First-principles data

Pb4CdS5 [I4/mmm] by MACE-MPA-0 (machine-learned potential) → second-order elastic constant C44 10.63 GPa, Hill-averaged Poisson ratio 0.282, longitudinal sound velocity vl (polycrystalline) 3.108 km/s, vt (polycrystal) 1.712 km/s, elastic Debye temperature θD 191.1 K
KInF3 [R3] by PET-MAD-S 1.6+D3(BJ) (machine-learned potential) → second-order elastic constant C44 9.83 GPa, Hill-averaged Poisson ratio 0.370, longitudinal sound velocity vl (polycrystalline) 3.392 km/s, vt (polycrystal) 1.541 km/s, elastic Debye temperature θD 194.5 K
MgB2Te4 [I4/m] by SevenNet-l3i5 (machine-learned potential) → second-order elastic constant C44 10.33 GPa, Hill-averaged Poisson ratio 0.285, longitudinal sound velocity vl (polycrystalline) 3.026 km/s, vt (polycrystal) 1.659 km/s, elastic Debye temperature θD 181.4 K
GaB4As3P2 [R3m] by PET-OMat-S (machine-learned potential) → second-order elastic constant C44 64.40 GPa, Hill-averaged Poisson ratio 0.240, Vickers hardness HV from an empirical formula 10.85 GPa, longitudinal sound velocity vl (polycrystalline) 6.799 km/s, vt (polycrystal) 3.974 km/s, elastic Debye temperature θD 537.0 K
body-centered cubic rubidium by r²SCAN+rVV10 → second-order elastic constant C44 1.83 GPa, Hill-averaged Poisson ratio 0.334; vs lab value: C44 = 1.71 GPa (cubic, single crystal, 170 K), Poisson's ratio = 0.352 (Voigt-Reuss-Hill average of measured elastic constants)
Sr5Ga5Si [P-6m2] by PET-MAD-S 1.6 (machine-learned potential) → second-order elastic constant C44 25.18 GPa, Hill-averaged Poisson ratio 0.248, longitudinal sound velocity vl (polycrystalline) 3.890 km/s, vt (polycrystal) 2.253 km/s, elastic Debye temperature θD 249.3 K
La2Te2HF [P-6m2] by PET-MAD-S 1.6+D3(BJ) (machine-learned potential) → second-order elastic constant C44 46.51 GPa, Hill-averaged Poisson ratio 0.240, longitudinal sound velocity vl (polycrystalline) 4.434 km/s, vt (polycrystal) 2.593 km/s, elastic Debye temperature θD 299.6 K
Mg2Fe3Ge [R-3m] by PET-OMat-S (machine-learned potential) → second-order elastic constant C44 54.90 GPa, Hill-averaged Poisson ratio 0.252, longitudinal sound velocity vl (polycrystalline) 5.622 km/s, vt (polycrystal) 3.238 km/s, elastic Debye temperature θD 438.8 K